Cd4Zn2S5Te [P3m1, no. 156] by DFT-PBE -> lowest optical phonon at the zone centre (negative if imaginary) 25.14 cm⁻¹
ordered Mg0.25Zn0.75Te [P3m1, no. 156] by DFT-PBE -> electron effective mass 0.10 m_e
beta1-PdZn, uniaxial strain ε = -1% along [100] by DFT-PBEsol -> volume 13.7 Å³/atom [experiment: unstrained PdZn (P4/mmm): volume = 14.06 Å³/atom (diffraction)]
Ga4N3Cl3, free-standing 2D crystal, uniaxial strain of +2% parallel to the shortest primitive vector, no Poisson relaxation by DFT (LDA) -> mean distance to the nearest neighbour 1.949 Å, height between the outermost atoms 5.514 Å, shortest distance from Cl to its first shell of neighbours 2.108 Å, longest distance from Cl to its first shell of neighbours 2.285 Å
LaYAl2O6 [P4/mmm], at 2.5 GPa by DFT-r2SCAN -> calculated smallest direct gap 4.061 eV
Sn [P63/mmc] by GFN1-xTB (tight binding) -> shear modulus (Hill average) 19.09 GPa, Young's modulus (Hill average) 51.62 GPa, elastic constant C11 84.54 GPa, elastic constant C12 46.35 GPa, elastic constant C13 42.97 GPa, elastic constant C33 90.16 GPa [experiment: Sn (I41/amd): shear modulus = 18 GPa (cast); Sn (β, I41/amd): Young's modulus = 50 GPa]
In4PAsSb2 [Pm] by DFT-PBE -> volume 32.0 Å³/atom
LuIn2Ga [P4/mmm], +1.6% uniaxial strain along [100], other dimensions held by RPBE (remark: doubtful) -> energy relative to the unstrained cell 1.800 meV/atom